With DD-RSH-CAM, we obtain for MnPd2O6 in P-31m, trigonal a calculated widest gap in the density of states around E_F of 3.067 eV, a calculated occupied-unoccupied gap of 3.067 eV and a maximum local spin moment of 3.080 Bohr magnetons.

With HSE06, we obtain for a neutral O-site vacancy (site 6 of 6) in RbMnO2 in P-1, triclinic (periodic cell with 24 atoms) (remark: not the ground state; doubtful: the run may have ended in a false, metastable or unconverged electronic or spin state) a calculated widest gap in the density of states around E_F of 1.513 eV and a calculated occupied-unoccupied gap of 1.513 eV.

Calculations on a Cl atom occupying a S lattice site in Mg3SSe2 in Cc, monoclinic (1 out of 6) with HSE06 yield a calculated widest gap in the density of states around E_F of 3.644 eV and a calculated occupied-unoccupied gap of 0.000 eV.

With HSE12, we obtain for Sb substituting for Se (14-fold site) in La4N2Se3 in C2/c (1 in 12) (remark: doubtful) a calculated widest gap in the density of states around E_F of 0.978 eV.

Calculations on a Zr atom occupying a Mo lattice site in alpha-MoO3 (25% Zr substitution) with LDA yield a calculated widest gap in the density of states around E_F of 0.515 eV and a calculated occupied-unoccupied gap of 0.515 eV. Experimentally, undoped MoO3 (orthorhombic layered, Pnma) has a band gap of 3.0 eV.

With HSE06, we obtain for a Bi atom occupying a Sn lattice site (site 2 of 3) in Sn3PtS3Se5 in P3m1, trigonal (1 out of 9) a calculated widest gap in the density of states around E_F of 0.655 eV and a calculated occupied-unoccupied gap of 0.000 eV.

Calculations on neutral N on the C site in KNiAu3C6N6 in P312, trigonal (periodic cell with 34 atoms) with HSE06 yield a calculated widest gap in the density of states around E_F of 1.587 eV, a calculated occupied-unoccupied gap of 1.197 eV, a net spin magnetisation per cell of 3 Bohr magnetons and a maximum local spin moment of 1.726 Bohr magnetons.

Calculations on TiS3 in P21/m, monoclinic with DD-r2SCANH yield a calculated widest gap in the density of states around E_F of 1.086 eV and a calculated occupied-unoccupied gap of 1.086 eV. Measurements on it find a band gap of 1.3 eV.

With PBEsol, we obtain for a Ge atom occupying a Bi lattice site in BiGaO3 in Pmc21, orthorhombic (1 out of 6) (remark: doubtful) a calculated widest gap in the density of states around E_F of 0.707 eV.

With PBE0, we obtain for a neutral O interstitial in MgV2O2F6 in C2, monoclinic (periodic cell with 33 atoms) (remark: doubtful) a calculated widest gap in the density of states around E_F of 3.824 eV.

Calculations on neutral Ga on the In site (site 1 of 2) in In3Ga2N5 in Imm2, orthorhombic (periodic cell with 30 atoms) with HSE06 yield a calculated widest gap in the density of states around E_F of 1.231 eV and a calculated occupied-unoccupied gap of 1.231 eV.

With HSE06, we obtain for a neutral I vacancy (site 3 of 4) in Cs2HgI4 in P21 (28-atom cell) a calculated widest gap in the density of states around E_F of 2.278 eV and a calculated occupied-unoccupied gap of 0.000 eV.

With HSE06, we obtain for a neutral S-site vacancy in Hg3STe2 in Cm, monoclinic (periodic cell with 36 atoms) a calculated widest gap in the density of states around E_F of 0.804 eV and a calculated occupied-unoccupied gap of 0.804 eV.

With HSE06, we obtain for a Sn atom occupying an Al lattice site in K2H2AlOF5 in Cmcm, orthorhombic (1 out of 4) a calculated widest gap in the density of states around E_F of 4.032 eV, a calculated occupied-unoccupied gap of 1.525 eV and a net spin magnetisation per cell of 1 Bohr magnetons.

With HSE06, we obtain for HgZn2SSe2 in I-4m2, tetragonal a calculated widest gap in the density of states around E_F of 1.400 eV and a calculated occupied-unoccupied gap of 1.400 eV.

With r2SCAN, we obtain for I substituting for Se (site 4 of 4) in Cd2SeTe in Cm (1 in 8) a calculated widest gap in the density of states around E_F of 0.707 eV and a calculated occupied-unoccupied gap of 0.000 eV.

Calculations on FeGe5N6O3 in P1, triclinic (dopants close together) with PBEsol (remark: doubtful) yield a calculated widest gap in the density of states around E_F of 0.291 eV.

With RS-DDH, we obtain for chalcopyrite CuBSe2 a calculated widest gap in the density of states around E_F of 2.289 eV and a calculated occupied-unoccupied gap of 2.289 eV.

With r2SCAN, we obtain for HfPt3S8 in C2/m, monoclinic a calculated widest gap in the density of states around E_F of 0.837 eV and a calculated occupied-unoccupied gap of 0.837 eV.

With r2SCAN+D3(BJ)-ATM, we obtain for RaThN2 in P63/mmc, hexagonal a calculated widest gap in the density of states around E_F of 0.708 eV and a calculated occupied-unoccupied gap of 0.708 eV.

With r2SCAN, we obtain for a Nb atom occupying a Cr lattice site (site 2 of 2) in ScAgCr2O8 in I-4m2, tetragonal (1 out of 6) a calculated widest gap in the density of states around E_F of 0.533 eV and a calculated occupied-unoccupied gap of 0.000 eV.

Calculations on In substituting for B in SrB2PtO6 in R-3 (1 in 8) with PBEsol yield a calculated widest gap in the density of states around E_F of 1.983 eV and a calculated occupied-unoccupied gap of 1.983 eV.

With PBEsol, we obtain for KHBrI in Pm, monoclinic a calculated widest gap in the density of states around E_F of 3.804 eV and a calculated occupied-unoccupied gap of 3.804 eV.

Calculations on Cu2ZnSnS4 in Pmn21, orthorhombic with HSE06 (remark: doubtful) yield a calculated widest gap in the density of states around E_F of 1.339 eV.

With HSE06, we obtain for a Ta atom occupying a Nb lattice site in LiNbCoAl in F-43m, cubic (1 out of 16) a calculated widest gap in the density of states around E_F of 0.969 eV and a calculated occupied-unoccupied gap of 0.969 eV.

With HSE06, we obtain for Fe substituting for Al (site 1 of 2) in CaAl2O4 in P21/m (1 in 8) a calculated widest gap in the density of states around E_F of 3.881 eV, a calculated occupied-unoccupied gap of 3.881 eV, a net spin magnetisation per cell of 5 Bohr magnetons and a maximum local spin moment of 4.112 Bohr magnetons.

With AM05, we obtain for Mg2SnSiP4 in I-4, tetragonal a calculated widest gap in the density of states around E_F of 1.657 eV and a calculated occupied-unoccupied gap of 1.657 eV.

With PBEsol, we obtain for Hf substituting for V (site 1 of 2) in CaZrV2O8 in I-4m2 (1 in 6) (remark: doubtful: the moment doesn't fit the electron count, so bands are partly filled on this k-mesh) a calculated widest gap in the density of states around E_F of 2.709 eV and a calculated occupied-unoccupied gap of 0.000 eV.

With HSE06, we obtain for a Ge atom occupying a C lattice site (next to 4 Si) in TiSi4C5 in Imm2, orthorhombic (1 out of 25) (remark: doubtful: the cell isn't fully relaxed) a calculated widest gap in the density of states around E_F of 1.419 eV and a calculated occupied-unoccupied gap of 1.419 eV.

Calculations on neutral S on the Sb site in SbSBr in Pnma, orthorhombic (periodic cell with 24 atoms) with rVV10 yield a calculated widest gap in the density of states around E_F of 0.509 eV and a calculated occupied-unoccupied gap of 0.056 eV. When undoped SbSBr (Pnma) is measured, the band gap is 2.22 eV.

Calculations on a Bi atom occupying a Pb lattice site in Sr2PbSnO6 in P21/c, monoclinic (1 out of 4) with HSE06 yield a calculated widest gap in the density of states around E_F of 1.796 eV and a calculated occupied-unoccupied gap of 0.000 eV.

Calculations on InGaTe2 in P3m1, trigonal with B1WC yield a calculated widest gap in the density of states around E_F of 0.976 eV and a calculated occupied-unoccupied gap of 0.976 eV.